Computed values

When BaCrO4 (Pnma) is measured, the band gap is 2.63 eV (powder, UV-visible diffuse reflectance) and the band gap is 2.63 eV. We ran GW (G0W0 from r2SCAN) on hashemite (BaCrO4) and found that its theoretical minimum vertical gap between the valence and conduction bands is 5.39 eV, its quasiparticle weight at the valence band maximum is 0.74, its Z_CBM is 0.75, its theoretical SOC-corrected band gap is 5.35 eV and its theoretical smallest direct gap including spin–orbit coupling (SOC) is 5.39 eV. When KHF2 in R-3m is calculated with HSE06, the theoretical minimum vertical gap between the valence and conduction bands is 8.73 eV and the theoretical SOC-corrected band gap is 8.71 eV. When CaZnP2O7 in P21/c is calculated with HSE06, the theoretical minimum vertical gap between the valence and conduction bands is 6.67 eV and the theoretical SOC-corrected band gap is 6.67 eV. Experiment gives Ta2O5 (Amm2) a band gap of 4.0 eV (powder, diffuse reflectance). Experiment gives Ta2O5 (phase not stated) a band gap of 4.2 eV (300 K). We ran HSE06 on Ta2O5 in C2/m and found that its theoretical minimum vertical gap between the valence and conduction bands is 4.48 eV, its theoretical SOC-corrected band gap is 3.80 eV and its theoretical smallest direct gap including spin–orbit coupling (SOC) is 4.41 eV.